First-principles data

When NiMnTe$_2$ (P2$_1$/c, monoclinic) is calculated with r2SCAN+rVV10, the nearest neighbours (Ni–Te) is 2.50 Å and the nearest neighbours (Ni–Mn) is 2.64 Å.
We ran r2SCAN+U on CuMoF$_6$ (P$\bar{1}$, triclinic) and found that its electron effective mass is 11.00 m_e.
When YNb$_3$(PO$_4$)$_6$ (R3, rhombohedral) is calculated with r²SCAN, the electron mass (in the ab plane) is 6.6 m_e and the electron mass (along c) is 8.1 m_e.
When Na2TlYCl6 (R-3) is calculated with HSE, the computed band gap is 5.4 eV.
When BaCa$_3$Mg$_8$ (R3m, rhombohedral) is calculated with r²SCAN, the interband ε2 (3 eV) is 6.5 and the interband ε2 (5 eV) is 2.2.
When Tl$_2$ZrTe$_3$ (P2$_1$/m, monoclinic) is calculated with r2SCAN+rVV10, the computed least direct gap with spin-orbit coupling is 0.23 eV.
When Mg$_2$B (R$\bar{3}$m, rhombohedral) is calculated with r²SCAN, the volume is 16 Å³/atom.
When tungsten(VI) dichloride dioxide (Pmc2$_1$, orthorhombic) is calculated with r2SCAN with spin–orbit coupling, the r2SCAN gap with the coupling is 2.39 eV. In experiments on WO2Cl2 (Cc), the band gap is 2.8 eV (UV-vis diffuse reflectance).
When Ti6GaC3 (P21/m) is calculated with r²SCAN, the states at the Fermi level per eV per atom of its element (Ti 3d) is 0.70, the states at the Fermi level per eV per atom of its element (Ga 4s) is 0.015, the states at the Fermi level per eV per atom of its element (Ga 4p) is 0.17 and the states at the Fermi level per eV per atom of its element (C 2p) is 0.051.
We ran r²SCAN on RhAgZn2 (P4/mmm) and found that its absorption of a small sphere in water (400 to 700 nm) is 16 μm²/μm³ and its absorption of a small sphere in water (700 to 1350 nm) is 7.4 μm²/μm³.
When La$_6$TeSe$_2$S$_3$ (C2/m, monoclinic) is calculated with r2SCAN+rVV10, the interband ε2 (3 eV) is 3.0 and the interband ε2 (5 eV) is 7.0.
We ran r²SCAN on Na2AgZrF8 (Cmmm) and found that its volume is 15 Å³/atom.
When anti-Ruddlesden-Popper Ba$_4$Sb$_2$O (I4/mmm, tetragonal) is calculated with r2SCAN+rVV10, the gap slope with pressure is -43.9 meV/GPa, the computed gap slope with log volume is 1.74 eV, the computed least direct gap slope with log volume is 1.74 eV and the hydrostatic bulk modulus is 39.6 GPa.
When BaMg3Zn (P21/m) is calculated with r²SCAN, the width of hyperbolic range is 0.00 eV and the mean interband ε2 from 800 to 2500 nm is 42.
We ran r2SCAN+U on Ni$_3$Mn$_2$Nb(PO$_4$)$_6$ (P1, triclinic) and found that its elastic constant (C11) is 152 GPa, its elastic constant (C12) is 83.5 GPa, its elastic constant (C13) is 75.2 GPa, its elastic constant (C22) is 191 GPa, its elastic constant (C23) is 79.6 GPa and its elastic constant (C33) is 171 GPa.
When Pb5TeO8 (P21/c) is calculated with r²SCAN, the electrons per atom (filled shells, Te 5p) is 1.3, the band centre from the valence band top (filled shells, Te 5p) is -5.32 eV, the electrons per atom (filled shells, O 2p) is 5.0 and the band centre from the valence band top (filled shells, O 2p) is -2.51 eV.
We ran HSE on BiIn$_2$GaS$_6$ (P2$_1$/m, monoclinic) and found that its computed least direct gap is 2.76 eV, its computed band gap with spin-orbit coupling is 2.34 eV and its computed least direct gap with spin-orbit coupling is 2.41 eV.
When Na2BeTiS4 (I-4) is calculated with HSE, the computed least direct gap is 3.38 eV and the computed band gap with spin-orbit coupling is 3.26 eV.
When Li2CaNiH8 (P-3m1) is calculated with r²SCAN, the volume is 8 Å³/atom.
When Ba$_5$In$_2$ (C2/c, monoclinic) is calculated with r²SCAN, the mean Bader basin volume (Ba) is 40.2 Å³ and the mean Bader basin volume (In) is 67.0 Å³.
When LiMnScCl$_6$ (P$\bar{3}$1c, trigonal) is calculated with r2SCAN+U, the nearest neighbours (Sc–Cl) is 2.49 Å, the nearest neighbours (Li–Cl) is 2.54 Å and the nearest neighbours (Mn–Cl) is 2.57 Å.
We ran r²SCAN on LiNbCoAl (F$\bar{4}$3m, cubic) and found that its gap slope with pressure is -4.5 meV/GPa, its computed gap slope with log volume is 0.70 eV, its computed least direct gap slope with log volume is -0.88 eV and its hydrostatic bulk modulus is 155 GPa.
When K$_3$BiAs$_6$Se$_{12}$ (P$\bar{3}$, trigonal) is calculated with r2SCAN+rVV10, the electron density of states mass is 0.56 m_e, the effective density of conduction states at 300 K is 1.1e+19 per cm³, the distance to the next conduction band is 0.07 eV, the hole mass is 1.3 m_e, the hole density of states mass is 1.9 m_e and the effective density of valence states at 300 K is 6.4e+19 per cm³.
We ran r2SCAN+rVV10 on Sr$_7$Bi$_3$N$_2$ (Cmmm, orthorhombic) and found that its interband ε2 (3 eV) is 8.8 and its interband ε2 (5 eV) is 6.6.
When KCuTeBr$_6$ (C2, monoclinic) is calculated with r2SCAN+rVV10, the electron mass (along b) is 1.9 m_e, the electron mass (at 19° from [10−1]) is 2.1 m_e and the electron mass (at 21° from [101]) is 5.1 m_e.
When LaPdAu$_2$Zn$_2$ (Cmmm, orthorhombic) is calculated with r²SCAN, the width of hyperbolic range is 0.00 eV and the mean interband ε2 from 800 to 2500 nm is 36.
We ran r2SCAN+U on ferric arsenate (P6$_4$22, hexagonal) and found that its Curie Weiss temperature is -154 K.
We ran r²SCAN on Ba2Au4Sn3Ge (P-4m2) and found that its absorption of a small sphere in water (400 to 700 nm) is 22 μm²/μm³ and its absorption of a small sphere in water (700 to 1350 nm) is 6.6 μm²/μm³.
We ran r2SCAN+rVV10 on SrBi$_2$SnS$_6$ (R3, rhombohedral) and found that its shear modulus is 12.4 GPa, its Young's modulus is 34.7 GPa, its Poisson ratio is 0.40, its density is 5.13 g/cm³, its hydrostatic bulk modulus is 58.3 GPa and its universal anisotropy index is 3.3.
We ran r²SCAN on NiRu2Pt8 (C2/m) (remark: metallic, and in good metals electrons carry most of the heat) and found that its bulk over shear modulus is 2.58, its longitudinal sound speed is 4.59 km/s, its transverse sound speed is 2.32 km/s, its mean sound speed is 2.60 km/s, its Debye temperature is 317 K and its minimum lattice thermal conductivity is 0.86 W/(m K).
We ran r²SCAN on iridium-193 Mössbauer spectra of WRh$_5$Ir$_4$ (P1, triclinic) and found that its mean isomer shift against Ir metal is 0.52 mm/s.
When BaBi3 (C2/m) is calculated with r2SCAN+rVV10, the volume is 37 Å³/atom.